* ScIn2GaO6 in P-6m2, at 2 GPa: PBE volume 12.5 Å³/atom
* LiZnN in F-43m: CHGNet 0.3.0 (machine-learned potential) volume 10.0 Å³/atom; vs observed: volume = 9.67 Å³/atom (diffraction)
* Mn1 Se2 Zn1 in No. 8: MACE-MPA-0 (machine-learned potential) volume 24.9 Å³/atom
* Ga3 N4 Y1 in No. 38: MACE-MPA-0 (machine-learned potential) volume 13.4 Å³/atom
* Ge2 Si1 in No. 156, ε_[112̄0] = +0.75%, uniaxial: GFN1-xTB (tight binding) volume 23.6 Å³/atom
* MoSi2-type Cr₂Al, ε_[110] = +1%, uniaxial: CHGNet 0.3.0 (machine-learned potential) volume 12.6 Å³/atom
* Ni3 Zn1 in No. 221: SevenNet-l3i5 (machine-learned potential) volume 11.4 Å³/atom
* O8 Ti1 V2 W1 in No. 6: PBE volume 10.7 Å³/atom
* Cu2 Li2 S4 W1 in No. 121: PET-OMat-S (machine-learned potential) volume 18.4 Å³/atom
* C1 Cr1 Nb1 in No. 156: SevenNet-l3i5 (machine-learned potential) volume 12.3 Å³/atom
* Tl3AsSe3 in R3m, +2% biaxial strain in the (10-10) plane: PET-MAD-S 1.6 (machine-learned potential) volume 31.0 Å³/atom; vs observed: unstrained Tl3AsSe3 (R3m): volume = 28.50 Å³/atom (diffraction)
* sphalerite (ZnS): PBEsol volume 19.2 Å³/atom; vs observed: volume = 20.51 Å³/atom (diffraction)
* ordered Hf₀.₅Ti₀.₅O₂ in No. 13: PBE volume 11.4 Å³/atom
* C40 TaSi₂ in No. 181: PBEsol volume 14.3 Å³/atom; vs observed: volume = 14.47 Å³/atom (diffraction)
* ordered Hf₀.₅Zr₀.₂₅Ti₀.₂₅O₂ in No. 25, under biaxial strain of +2% in the (001) plane: MACE-MPA-0 (machine-learned potential) volume 20.5 Å³/atom
* Mg1 Mn1 Se2 in No. 8, under biaxial strain of +0.5% in the (001) plane: PBE volume 26.5 Å³/atom
* ordered In₀.₂₅Ga₀.₇₅Se₀.₇₅S₀.₂₅ in No. 156: PBE+D3(BJ) volume 25.0 Å³/atom
* As1 Ge2 Sb1 Te5 in No. 156: rev-vdW-DF2 volume 28.8 Å³/atom
* Ca3 Cd1 La3 Pb1 in No. 166: r2SCAN volume 33.0 Å³/atom
* MnP2O7 in P63/m, spins ferromagnetic: PBEsol volume 12.3 Å³/atom
* ZrNiSi2 in Pmc21, +0.5% biaxial strain in the (100) plane: PBEsol volume 14.8 Å³/atom
* CuSnAl2S5 in P3m1, at 8 GPa: LDA volume 16.0 Å³/atom
* Ga1 N1 in No. 194: PBEsol volume 9.6 Å³/atom; vs observed: Ga1 N1 (P63mc): volume = 11.52 Å³/atom (diffraction)
* ordered ZnSe₀.₄Te₀.₆ in No. 12: PBE volume 22.3 Å³/atom